| compound | space group | case | theory | remark | result | measured |
|---|---|---|---|---|---|---|
| C4TiW2Zr | No. 10 | - | optB88-vdW | - | density of states within about 0.2 eV of the Fermi energy 0.309 states/eV per atom | - |
| C2FeLiO6 | No. 148 | - | AM05 | not the ground state | magnetization M 0.50 μB per atom | - |
| B2 CuPd | - | - | rSCAN | - | V/N 13.3 Å^3/atom | volume = 13.34 Å³/atom (diffraction) |
| Ca2CuP2Pd | No. 187 | (0001) plane strained biaxially by +2% | DFT (r2SCAN) | - | V/N 19.8 Å^3/atom | - |
| Ga2AlAs3 | I-4m2 | +2.4% biaxial strain in the (001) plane | DFT (r2SCAN) | - | E_strain 9.391 meV atom⁻¹; average of the two in-plane principal stresses (tension taken as positive) 2.721 GPa | - |
| Co4PtFe | Pmm2 | - | DFT-PBEsol | - | magnetization M 1.61 μB per atom | - |
| ReS4Ti | No. 164 | under 3 GPa pressure | hybrid DFT (HSE06) | - | highest spin magnetic moment among all atomic sites 0.821 Bohr magnetons | - |
| Fe2MnNi4Pt | No. 123 | - | MACE-MPA-0 (machine-learned potential) | - | Voigt–Reuss–Hill shear modulus 85.86 GPa; aggregate Young's modulus Y (VRH) 222.8 GPa; elastic stiffness coefficient c11 242.9 GPa; elastic stiffness coefficient c12 144.7 GPa; elastic stiffness coefficient c13 151.6 GPa; elastic stiffness coefficient c33 271.1 GPa | - |
| LiSbF6 (lithium hexafluoroantimonate) | No. 225 | - | SCAN+rVV10 | - | theoretical smallest valence-to-conduction band gap at the same k-point 5.916 eV | - |
| CrIn4MgSe8 | No. 160 | - | DFT (r2SCAN) | - | ΔEf -0.80 eV atom⁻¹ | - |
| H2MnO2 | No. 12 | (001) plane strained biaxially by -3% | r2SCAN+rVV10 | - | highest spin magnetic moment among all atomic sites 4.542 Bohr magnetons | unstrained H2MnO2 (P-3m1): ordered moment = 4.95 μB (for Mn, at a low temperature) |
| Ni5CuGa4 | P4/mmm | -0.8% biaxial strain in the (001) plane | PET-OMAD-S (machine-learned potential) | - | E_strain 0.381 meV atom⁻¹; average of the two in-plane principal stresses (tension taken as positive) -0.589 GPa | - |
| TiMo2SiN2 | P4mm | - | LAK | - | density of states within about 0.2 eV of the Fermi energy 0.825 states/eV per atom | - |
| ordered CdS0.6Te0.4 | No. 44 | (010) plane strained biaxially by +1.5% | hybrid DFT (HSE06) | - | theoretical smallest valence-to-conduction band gap at the same k-point 1.141 eV; average of the two in-plane principal stresses (tension taken as positive) 1.176 GPa | - |
| Cu3Ni4Zn | No. 139 | (100) plane strained biaxially by -1.6% | DFT-PBEsol | - | theoretical Eg 0.00 eV | - |
| ordered Mg1.5Zn0.5Au | No. 65 | - | SevenNet-l3i5 (machine-learned potential) | - | V/N 18.1 Å^3/atom | - |
| SnGeSeTe | R3m | +2% biaxial strain in the (10-10) plane, other dimensions held | DFT-PBEsol | - | theoretical smallest valence-to-conduction band gap at the same k-point 0.291 eV | - |
| CuO2PPt | No. 36 | - | DFT (r2SCAN) | - | ΔEf -0.97 eV atom⁻¹ | - |
| As2La2Pd | No. 194 | (0001) plane strained biaxially by +2% | hybrid DFT (HSE06) | - | density of states within about 0.2 eV of the Fermi energy 0.074 states/eV per atom | - |
| Se4WZn | No. 13 | - | PET-OMAD-S (machine-learned potential) | - | V/N 21.8 Å^3/atom | - |
| Au3Mn2 | No. 139 | (001) plane strained biaxially by +1% | DFT-PBEsol | - | V/N 16.0 Å^3/atom | - |
| GeNSc3 | No. 221 | - | PET-OMat-S (machine-learned potential) | - | V/N 16.7 Å^3/atom | - |
| NaYO2 (sodium yttrium oxide) | No. 194 | under 10 GPa pressure | PET-MAD-S 1.6 (machine-learned potential) | - | Voigt–Reuss–Hill shear modulus 57.35 GPa; aggregate Young's modulus Y (VRH) 148.8 GPa; elastic stiffness coefficient c11 273.6 GPa; elastic stiffness coefficient c12 79.69 GPa; elastic stiffness coefficient c13 55.90 GPa; elastic stiffness coefficient c33 193.1 GPa | - |
| Co4FePd | No. 25 | - | MACE-MPA-0 (machine-learned potential) | - | lowest zone-center optical phonon frequency (negative if imaginary) 88.02 cm-1 | - |
| BaBiNaS3 | No. 11 | - | MACE-MPA-0 (machine-learned potential) | - | ΔEf -1.08 eV atom⁻¹ | - |
| NpB2Ge | R-3m | - | PET-OMat-S (machine-learned potential) | without LO-TO splitting | highest Γ-point phonon frequency 875 cm-1 | - |
| Co3IrNi2Ru2 | No. 47 | - | PBEsol+SOC | - | density of states within about 0.2 eV of the Fermi energy 1.244 states/eV per atom; highest spin magnetic moment among all atomic sites 1.537 Bohr magnetons; largest orbital moment magnitude on any atom 0.066 Bohr magnetons | - |
| AgAsF4 | No. 123 | - | RS-DDH | - | theoretical smallest valence-to-conduction band gap at the same k-point 4.352 eV; median optical excitation energy 10.18 eV | - |
| orthorhombic lanthanum titanium trioxide | No. 62 | shear strain of +4.5% between the [010] and [001] directions | MACE-MPA-0 (machine-learned potential) | - | E_strain 5.064 meV atom⁻¹; shear stress τ 2.875 GPa | - |
| CuHg6 | No. 166 | - | hybrid DFT (HSE06) | - | ΔEf 0.09 eV atom⁻¹ | - |
| AsCu3Te4 | No. 31 | - | DFT (r2SCAN) | doubtful: it includes the strain energy of another functional's geometry | ΔEf -0.06 eV atom⁻¹ | - |
| Nb (niobium) | - | (110) plane strained biaxially by -0.8% | rev-vdW-DF2 | - | reflectance (589 nm) 56.58 %; refractive index at 589 nm 3.258; imaginary refractive index (589 nm) 3.447; refractive index at 193 nm 0.705; imaginary refractive index (193 nm) 2.770 | unstrained Nb (Im-3m): refractive index = 2.89 (at 506 nm) |